Computed values

* Y24AgAl7O48 (Cm): DFT-r2SCAN (remark: the magnetic order is undecided) maximum magnetic moment on an individual atom 0.47 Bohr magnetons, J_s 0.02 T, E(lowest non-FM order) − E(FM) 0.0 meV per magnetic atom
* Pd3S4 (Fd-3m): DFT-r2SCAN calculated energy gap 0.0 eV
* Ga16Ru7Sc6 (Fm-3m), neutral V_Ga, Ga-rich growth conditions: DFT-r2SCAN formation energy E_f 1.5 eV
* SnNbO4 (Cm), N on O's site: the study of a defect (r2SCAN, against HSE06's band edges) defect formation energy at mid-gap under the most favorable growth conditions 1.42 eV
* O3RaSi (P212121): G0W0@r2SCAN calculated E_g^G₀W₀ 6.91 eV
* NbS5 (Cmcm): r2SCAN+rVV10 density 3.32 g/cm3, E_compound − E_competing phases 137 meV per atom, cohesive energy per atom 4.20 eV/atom, density of states at the Fermi level 0.22 per eV per atom
* N2O11Sr2Ti6 (C2/m): derived from HSE06, and from the study of doping limits (r2SCAN, against HSE06's band edges) energy span from the hole-doping limit to the electron-doping limit 0.06 eV
* Ga4O8Sn (C2/m): DFT-r2SCAN V/N 12 Å³ per atom
* NiO6Sr2W (P21/c): r2SCAN+U maximum magnetic moment on an individual atom 1.71 Bohr magnetons, J_s 0.00 T, E(lowest non-FM order) − E(FM) -13 meV per magnetic atom; vs experiment: NiO6Sr2W (tetragonal B-site ordered double perovskite, I4/m): ordered moment = 1.9 μB (for Ni, 1.5 K, neutron powder diffraction)
* AlCaPt (Pnma), neutral V_Al, Al-rich growth conditions: DFT-r2SCAN formation energy E_f 1.8 eV
* clinopyroxene CaZnGe2O6 (C2/c): an optimally tuned hybrid with spin-orbit coupling calculated energy gap 5.7 eV
* As3Ge3K(001) surface (Pnma): r2SCAN+rVV10 VBM depth below vacuum 3.2 eV
* Mn3NiZr2 (R-3m): DFT-r2SCAN density 7.03 g/cm3, E_compound − E_competing phases 0 meV per atom, cohesive energy per atom 4.53 eV/atom, density of states at the Fermi level 0.55 per eV per atom
* FeLu12O28Ta3 (C2): DFT-r2SCAN K_0 160 GPa
* Er2GeS (I41/amd), neutral V_S, S-rich growth conditions: DFT-r2SCAN formation energy E_f 5.2 eV
* wurtzite ZnS (P63mc): DFT-HSE06 V/N 20 Å³ per atom; vs experiment: volume = 19.81 Å³/atom (diffraction)